| Formula | Symmetry | Case | experimental value | Theory | Remark | Highest phonon wavenumber at q = 0 (without LO–TO splitting) [cm^-1] |
|---|---|---|---|---|---|---|
| Al₂Co₂Si | P-3m1, trigonal | -1% uniaxial strain along [0001] | - | HSE06 | without LO-TO splitting | 405 |
| AlAsInP | Pmm2, orthorhombic | +1.5% uniaxial strain along [001], other dimensions held | - | PBEsol | without LO-TO splitting | 401 |
| Br₄OTlW | C2/m, monoclinic | +0.8% biaxial strain in the (100) plane | - | rVV10 | without LO-TO splitting | 420 |
| CoSi | Immm, orthorhombic | on the lattice of RuSi | unstrained CoSi (B20 cubic, P213): highest zone-centre phonon 423.4 cm⁻¹ (single crystal, 40 K, inelastic neutron scattering) | HSE06 | doubtful: differences from other cells or methods may come from unequal k-meshes, smearings or other settings; without LO-TO splitting | 436 |
| InNY₃ | Pm-3m, cubic | on the lattice of Sc3InN | - | PBEsol | without LO-TO splitting | 603 |
| Mo2TiSi3 | Amm2 | -1.5% uniaxial strain along [010] | - | r2SCAN | without LO-TO splitting | 398 |
| LaLi₂Se₄Y | P2/m, monoclinic | - | - | r2SCAN | without LO-TO splitting | 255 |
| CoGaMn₂ | F-43m, cubic | - | - | SevenNet-l3i5 (machine-learned potential) | without LO-TO splitting | 217 |
| Cd₅Hg₂S₆Se | Imm2, orthorhombic | +2% uniaxial strain along [100], other dimensions held | - | PET-OMat-S (machine-learned potential) | without LO-TO splitting | 261 |
| BeZn2CdTe4 | P-42m | - | - | PET-OMat-S (machine-learned potential) | without LO-TO splitting | 399 |
| Hg₇Se₆Te | R3m, rhombohedral | - | - | r2SCAN | without LO-TO splitting | 174 |
| Sr4SbCl5 | Immm | - | - | r2SCAN | without LO-TO splitting | 200 |
| LaBiAl2O6 | R3 | - | - | HSE06 | without LO-TO splitting | 761 |
| PdV₅ | Cmmm, orthorhombic | at 1.5 GPa | - | r2SCAN | without LO-TO splitting | 295 |
| In₆Ir | P4/mmm, tetragonal | at 1 GPa | - | r2SCAN | without LO-TO splitting | 163 |
| AuBiSn | P3m1, trigonal | - | - | PBEsol | without LO-TO splitting | 133 |
| As₂GaIn | Cm, monoclinic | +0.75% biaxial strain in the (001) plane | - | r2SCAN | without LO-TO splitting | 248 |
| Ge₂Se₃ | R-3, rhombohedral | - | - | r²SCAN+rVV10 | without LO-TO splitting | 211 |
| Au₃GeSr₂ | R-3m, rhombohedral | -0.75% biaxial strain in the (0001) plane | - | HSE06 | without LO-TO splitting | 148 |
| NbPd₂Pt | P4/mmm, tetragonal | - | - | HSE06 | without LO-TO splitting | 205 |
| Ge₃Si₅Ti₂W₂ | P4mm, tetragonal | - | - | PBEsol | without LO-TO splitting | 356 |
| HgMgSe₅Zn₃ | R3m, rhombohedral | - | - | PET-MAD-S 1.6 (machine-learned potential) | without LO-TO splitting | 323 |
| AlGaS₅ | I-4, tetragonal | - | - | HSE06 | without LO-TO splitting | 484 |
| As₂Mg₂NaRb | P4mm, tetragonal | on the lattice of KNaMg2As2 | - | r²SCAN+D4 | without LO-TO splitting | 311 |
| C₂MgMnO₆ | R-3, rhombohedral | -0.5% biaxial strain in the (10-10) plane | - | HSE06 | without LO-TO splitting | 1487 |
| Na4HgP2 | R-3m | - | highest zone-centre phonon 350 cm⁻¹ (powder, far-infrared absorption) | PBEsol | without LO-TO splitting | 338 |
| Ga3Al2As5 | Imm2 | - | - | r2SCAN | without LO-TO splitting | 368 |
| NbRe₂Zr | P4/mmm, tetragonal | +1.12% shear strain between [100] and [001] | - | HSE06 | without LO-TO splitting | 293 |
| SSeZn₂ | P-4m2, tetragonal | +0.8% biaxial strain in the (001) plane | - | PBEsol | without LO-TO splitting | 310 |
| BaAuF5 | P-1 | - | - | PBEsol | without LO-TO splitting | 582 |
| Cd₃MgS₃Se | P3m1, trigonal | - | - | r2SCAN | without LO-TO splitting | 323 |
| HgSTe₄Zn₄ | R3m, rhombohedral | - | - | PBEsol | without LO-TO splitting | 301 |